{"formula": "BaBr2", "sg": "#189", "case": "in the BaCl2 lattice", "xc": "HSE06@PBE", "calculated VBM–CBM gap [eV]": 4.63}
{"formula": "La2ScAlO6", "sg": "#87", "xc": "PBEsol", "lattice constant a [Å]": 5.494, "lattice constant c [Å]": 7.852, "ρ [g/cm3]": 6.246, "average nearest-neighbor distance [Å]": 2.030}
{"formula": "YNbO4", "sg": "#65", "xc": "r2SCAN", "calculated VBM–CBM gap [eV]": 2.72, "experiment": "YNbO4 (C2/c): band gap = 4.4 eV (transmittance)"}
{"formula": "scheelite-type BaWO4", "sg": "#88", "xc": "PBEsol", "calculated minimum direct band gap [eV]": 4.704}
{"formula": "HfTe3", "case": "freestanding sheet", "xc": "PBE", "remark": "doubtful: the k-mesh, or the interpolation on it, may be too coarse", "E_vac − E_F [eV]": 5.04}
{"formula": "Cd3In2SiO8", "sg": "#8", "xc": "r2SCAN", "remark": "doubtful: it includes the strain energy of another functional's geometry", "formation energy per atom [eV/atom]": -1.75}
{"formula": "LuTiSi2O7", "sg": "#15", "xc": "mBJ", "maximum local spin moment [Bohr magnetons]": 0.888}
{"formula": "ZrCo6Si2Ge4", "sg": "#187", "xc": "LDA", "density of states N(E) averaged over approximately E_F ± 0.4 eV [states/eV per atom]": 0.671}
{"formula": "BaSrGe2S6", "sg": "#187", "xc": "SevenNet-l3i5 (machine-learned potential)", "mean atomic volume [A^3/atom]": 23.5}
{"formula": "pyrochlore Ca2Ta2O7", "xc": "RPBE", "remark": "doubtful: it includes the strain energy of another functional's geometry", "formation energy per atom [eV/atom]": -2.97}
{"formula": "La2PdSi6", "sg": "#38", "xc": "PBE", "density of states N(E) averaged over approximately E_F ± 0.2 eV [states/eV per atom]": 0.358}
{"formula": "rammelsbergite (NiAs2)", "sg": "#58", "xc": "PBE", "mean atomic volume [A^3/atom]": 16.7, "experiment": "volume = 16.29 Å³/atom (diffraction)"}
{"formula": "ZrTaTi2Si4", "sg": "Pmmm", "case": "at 6 GPa", "xc": "PBEsol", "longest Si–neighbour distance in the first coordination sphere [Å]": 2.907, "relative volume change [%]": -3.847}
{"formula": "glaserite-type K3NaSe2O8", "sg": "P-3m1", "case": "-3% uniaxial strain along [1-100]", "xc": "r2SCAN", "effective mass of electrons [mₑ]": 0.56}
{"formula": "MgCu2-type BaPd2", "case": "(001) plane strained biaxially by +2.4%, remaining dimensions unchanged", "xc": "LDA", "calculated VBM–CBM gap [eV]": 0.00}
{"formula": "Zn3SeTe2", "sg": "P3m1", "case": "-1% biaxial strain in the (0001) plane", "xc": "PBEsol", "directionally averaged hole effective mass (harmonic mean) [mₑ]": 0.228, "strain energy per atom [meV per atom]": 1.990, "average in-plane stress (tensile positive) [GPa]": -1.135}